Calculated properties

compound & symmetry & case & functional & remark & result & lab value \\
\hline
hcp hafnium & #194 & pressure: 4 GPa & DFT (PBE) & - & mean atomic volume 22 Å3/atom & Hf (P63/mmc) at ambient pressure: volume = 22.35 Å³/atom (diffraction) \\
GaBAs2 & P-4m2 & +1% biaxial strain in the (001) plane & DFT (PBE) & - & mean atomic volume 19 Å3/atom & - \\
CaZn₂Sb₂ & #164 & - & SevenNet-l3i5 (machine-learned potential) & - & mean atomic volume 26 Å3/atom & volume = 25.50 Å³/atom (diffraction) \\
stishovite (silica) & #136 & pressure: 8 GPa & TASK & - & harmonic average of the effective mass of holes over crystal directions 1.226 m_0 & - \\
Ru₂GeSi & #123 & - & MACE-MPA-0 (machine-learned potential) & without LO-TO splitting & highest optical phonon frequency at Γ 352 cm-1 & - \\
Ti2CN & R-3m & - & DFT (PBEsol) & - & formation enthalpy -1.5 eV atom⁻¹ & - \\
antifluorite potassium selenide & #225 & - & PBE0@PBE & - & computed E_gap 3.8 eV & - \\
titanium aluminide (TiAl) & #164 & - & PET-OMAD-S (machine-learned potential) & - & elastic modulus C44 60.20 GPa; Poisson's ratio (Hill) 0.241; polycrystalline P-wave velocity 6.637 km/s; polycrystalline transverse sound velocity 3.879 km/s; Debye temperature from elastic constants 504.2 K & TiAl (γ, P4/mmm): Poisson's ratio = 0.238 \\